[r2SCAN meta-GGA] LaNi3Ge2 (Imma): formation energy = -0.47 eV atom⁻¹
[r2SCAN meta-GGA] CaCr2O4 (Pnma): maximum on-site magnetic moment = 2.39 μ_B, net magnetization = 0.00 T, FM stabilisation energy against the most favourable competing order = -24 meV per magnetic atom [expt.: ordered moment 2.88 μB (for Cr, 1.5 K, neutron powder diffraction)]
[r2SCAN meta-GGA] Mg14CdSn (P-6m2): calculated density = 2.66 g/cc, energy relative to competing phases = 33 meV atom⁻¹, cohesive energy (E_coh) = 1.80 eV atom⁻¹, total density of states (TDOS) at EF = 0.38 per eV per atom
[r2SCAN meta-GGA] HT-TiPtGe (Pnma): G = 80 GPa, Young's modulus E = 211 GPa
[r2SCAN meta-GGA] Ti2NbSn (Fm-3m): formation energy = -0.29 eV atom⁻¹
[r2SCAN+rVV10] AlCl3 (C2/m), (110) surface: specific surface energy = 0.27 J m-2
[r2SCAN meta-GGA] Zr2V3Ru (P63/mmc), (10-10) slab: energy of hydrogen adsorption with the regularized-restored SCAN (r²SCAN) functional = -1.194 eV
[r2SCAN meta-GGA] barium tetratitanate (BaTi4O9) (Pmmn): formation energy = -3.37 eV atom⁻¹
[r2SCAN meta-GGA] ZnZr6N4 (Cmcm): atomic volume = 14.3 Å³ per atom
[r2SCAN+rVV10] EuGa2Te4 (Cccm): atomic volume = 31.9 Å³ per atom
[r2SCAN meta-GGA] Sc6FeSb2 (P-62m): G = 45 GPa, Young's modulus E = 113 GPa
[a hydrogen-like model (on r2SCAN's band mass)] AgZn3InS5 (P1), Li interstitial defect (Li_{i}) (remark: a hydrogen-like estimate): defect donor level below the conduction band edge = 0.03 eV, deepest defect transition level, from the nearer of the VBM and CBM = 0.03 eV
[r2SCAN meta-GGA] wurtzite CdS (P63mc), (10-10) surface: valence band maximum below the vacuum level = 6.20 eV [expt.: CdS (P63mc): ionisation energy 7.26 eV (photoemission)]
[r2SCAN meta-GGA] La2Cd2Zn15 (R-3m): calculated density = 7.64 g/cc, energy relative to competing phases = 14 meV atom⁻¹, cohesive energy (E_coh) = 1.96 eV atom⁻¹, total density of states (TDOS) at EF = 0.21 per eV per atom
[r2SCAN+rVV10] SiBr2Cl2 (P21/c): net magnetization = 0.00 μB per atom
[r2SCAN+rVV10] Nb2InB (P63/mmc): formation energy = -0.48 eV atom⁻¹
[r2SCAN meta-GGA] Sr3Fe2O5 (Immm), (001) slab: ΔE_ads(NH3) at a metal/metalloid cation site = -0.59 eV
[r2SCAN+rVV10] chalcopyrite In0.5Ga0.5Sb: formation energy = -0.20 eV atom⁻¹
[G0W0 from r2SCAN (with r2SCAN's spin-orbit coupling added)] orthorhombic perovskite BTO: calculated G0W0+SOC direct band gap = 4.25 eV, calculated ΔEg (direct minus fundamental, SOC-corrected G0W0) = 0.37 eV
[r2SCAN+rVV10] PdCd8Zn7Sn16Sb32 (P-4): bulk modulus = 48 GPa
[r2SCAN+rVV10] chalcopyrite AGSe, (110) slab: depth of the conduction band minimum below the vacuum level in semilocal DFT = 4.82 eV, semi-local DFT ionization potential (IP) = 5.66 eV
[r2SCAN meta-GGA] Ag3AsSe4 (P-43m): formation energy = -0.07 eV atom⁻¹
[r2SCAN meta-GGA] MgZr2Cu (P4/mmm): bulk modulus = 80 GPa
[r2SCAN+rVV10] ordered Y2Te2.5S0.5 (C2/m): atomic volume = 32.4 Å³ per atom
[r2SCAN meta-GGA] TiNiGe (Pnma), (210) slab (remark: on (210), next to Ni): r²SCAN barrier height ΔE‡ for dissociating adsorbed CH4 = 0.80 eV, DFT-r2SCAN reaction barrier for CH4 dissociation starting from the free molecule and clean surface = 0.587 eV, ETS(CH4 dissociation, r²SCAN) = 0.59 eV
[HSE06 with spin-orbit coupling where it matters, at 300 K] CaGe4O9 (C2): m*_DOS,e (HSE06) = 0.37 m_e
[RPBE] Hf3SnN2 (P63/mmc), (0001) slab (remark: on the Hf side of (0001), next to Hf): activation barrier Ea for N2(ads) dissociation calculated with the RPBE functional = 0.49 eV, final-state energy EFS for N2 dissociation (adjacent fragments, RPBE) = -5.58 eV
[r2SCAN meta-GGA] TmPtIn (P-62m): calculated density = 12.65 g/cc, energy relative to competing phases = -60 meV atom⁻¹, total density of states (TDOS) at EF = 0.73 per eV per atom
[r2SCAN+rVV10] In26AlP27 (F-43m): G = 34 GPa, Young's modulus E = 89 GPa
[HSE06 hybrid DFT] Mn16Cr7RhO32 (P-1): calculated energy gap = 2.64 eV
[r2SCAN meta-GGA] ScIn2 (Cmmm), (110) slab: E_vac − EF = 4.26 eV
[HSE06, as a correction to r2SCAN+rVV10] Cu2BeSiTe4 (I-42m), (211) surface: IP (HSE06) = 4.85 eV, electron affinity χ of the lowest-energy surface calculated with HSE06 = 4.03 eV